Simulation summary

the gold bismuth scandium oxide Au$_{2}$BiScO$_{4}$ (P$\bar{3}$m1) ((0001) plane strained biaxially by -1.5%) was studied in HSE, where its calculated E$_{g}$ equals 2.27 eV. Within r²SCAN, Cu3Au-type Ir$_{3}$Zr is found to have a calculated E$_{g}$ of 0.00 eV. bcc Pt was studied in LDA, where its calculated E$_{g}$ equals 0.00 eV. When Pt (Fm-3m) is measured, the band gap is 0 eV (a metal, no gap). Within LDA, Ti$_{2}$HfN$_{2}$O (I4mm) is found to have a calculated E$_{g}$ of 0.00 eV. the barium zirconium tin oxide Ba$_{2}$ZrSnO$_{6}$ (P4/mmm) ((001) plane strained biaxially by +1.2%) was studied in HSE06@PBE, where its calculated E$_{g}$ equals 3.93 eV. Experimentally, unstrained BaZr0.5Sn0.5O3 (alloy, Pm-3m) has a band gap of 4.2 eV (UV-vis diffuse reflectance at room temperature). wurtzite CdS (P6$_{3}$mc) ((0001) plane strained biaxially by -1%) was studied in HSE06@PBE, where its calculated E$_{g}$ equals 2.10 eV. In experiments on unstrained CdS (P63mc), the band gap is 2.4 eV (295 K). Within GGA-PBE, C-type Lu$_{2}$Si$_{2}$O$_{7}$ ((001) plane strained biaxially by +3%) is found to have a calculated E$_{g}$ of 4.46 eV. In the lab, unstrained Lu2Si2O7 (C2/m) shows an optical gap of 7.15 eV (10 K, exciton peak in synchrotron VUV luminescence excitation). rutile GeO$_{2}$ (P4$_{2}$/mnm) was studied in LDA, where its calculated E$_{g}$ equals 1.55 eV. When it is measured, the band gap is 4.68 eV (rutile).